Computed values

compound & space group & theory & bulk modulus [GPa] & experiment \\
\hline
Pt-Al compound PtAl & P6$_{3}$/mmc & PET-OMat-S (machine-learned potential) & 147 & - \\
Pt-Co-Ni compound PtCoNi$_{6}$ & Pmm2 & MACE-MPA-0 (machine-learned potential) & 213 & - \\
Hf-Fe-Co compound HfFe$_{4}$Co & F$\bar{4}$3m & r2SCAN & 169 & - \\
diniobium carbide & P$\bar{3}$m1 & PBEsol & 234 & - \\
CaLaCuSSe2 & Cmcm & PET-MAD-S 1.6 (machine-learned potential) & 52 & - \\
TiCuGa2 & Cmcm & r2SCAN & 126 & - \\
Ca3P2O8 & Cmce & PET-OMat-S (machine-learned potential) & 88 & Ca3P2O8 (R-3m): bulk modulus = 100.2 GPa (powder, 300 K, synchrotron XRD in diamond-anvil cell to 40 GPa) \\
La-Hf-Sn compound La$_{2}$HfSn$_{2}$ & Immm & HSE06 & 68 & - \\
Cs$_{2}$PbHfSe$_{4}$ (cesium lead hafnium selenide) & P2/m & PBEsol & 38 & - \\
BiScCl6 & R-3 & HSE06 & 19 & - \\
Ca-Au-Al compound CaAu$_{2}$Al & P6$_{3}$/mmc & PET-OMAD-S (machine-learned potential) & 71 & - \\
Sr$_{2}$Ca$_{2}$Sb$_{2}$Se & I4/mmm & SevenNet-0 (machine-learned potential) & 31 & - \\